DFT results

DFT-PBE run on double perovskite Ba₂YNbO₆, (110)-oriented surface, d_slab = 9.0 Å finished: computed minimum direct band gap = 2.342 eV [experimental value: bulk Ba2YNbO6 (Fm-3m): band gap 3.8 eV (powder, diffuse reflectance)]
PBE0@PBE run on trigonal Zn₂PI in No. 156, (11-20)-oriented surface, d_slab = 8.1 Å finished: computed minimum direct band gap = 3.549 eV
DFT (r2SCAN) run on RbO3Br in R3m, (11-20) surface, 6.1 Å film finished: computed minimum direct band gap = 4.981 eV
DFT (LDA) run on β-GaS in No. 194, nanosheet, number of layers: 2 finished: computed minimum direct band gap = 2.033 eV [experimental value: bulk GaS (P63/mmc): smallest direct gap 2.83 eV (single crystal, 298 K, E0 reflection peak at zone centre, possibly excitonic, same for both polarizations)]
HSEsol run on trigonal Zn₃S₂Se in No. 156, (11-20)-oriented surface, d_slab = 7.7 Å finished: computed minimum direct band gap = 3.383 eV
HSE06@PBE run on Ga4P2AsSb in Cm, (010) surface, 8.0 Å film finished: computed minimum direct band gap = 2.048 eV
HSE06@PBE run on Be3ZnO4 in Amm2, (010) surface, 17.0 Å film finished: computed minimum direct band gap = 4.412 eV
hybrid DFT (HSE06) run on GaAl₅N₆, slab cut parallel to the (10-10) plane, ~9 Å thick ({11-20} of the parent hexagonal lattice), outermost Al replaced by Sc finished: computed minimum direct band gap = 2.923 eV
HSEsol run on MgO, (001)-oriented surface, d_slab = 4.2 Å finished: computed minimum direct band gap = 4.724 eV [experimental value: bulk MgO (magnesia, Fm-3m): band gap 7.8 eV]
revPBE run on monoclinic ZnSiO₃ in No. 12, (100)-oriented surface, d_slab = 19.9 Å finished: computed minimum direct band gap = 1.632 eV
HSEsol run on rhombohedral AgCuBr₂ in No. 160 finished: computed minimum direct band gap = 1.895 eV
revTPSS run on orthorhombic Pb₃SSe₂ in No. 71, (001)-oriented surface, d_slab = 12.8 Å finished: computed minimum direct band gap = 1.036 eV
PBE0@PBE run on monoclinic ZrO₂, (010)-oriented surface, d_slab = 10.5 Å finished: computed minimum direct band gap = 4.239 eV [experimental value: bulk ZrO2 (monoclinic, P21/c): smallest direct gap 5.3 eV (electron energy loss spectroscopy)]
DFT (r2SCAN) run on trigonal ordered Ge₀.₇₅Sn₀.₂₅ in No. 156, (11-20)-oriented surface, film thickness: 8.3 Å, termination: H finished: computed minimum direct band gap = 1.505 eV
DFT-PBEsol run on orthorhombic AgCuS in No. 62, (010)-oriented surface, d_slab = 4.0 Å finished: computed minimum direct band gap = 2.453 eV [experimental value: bulk AgCuS (room-temperature orthorhombic (beta), Cmc21): band gap 1.25 eV (powder, 300 K, diffuse reflectance)]
DFT-PBEsol run on β-NaFeO2-type ZnGeN₂, (010)-oriented surface, d_slab = 16.0 Å finished: computed minimum direct band gap = 1.666 eV [experimental value: bulk ZnGeN2 (orthorhombic, Pna21): band gap 3.3 eV (direct)]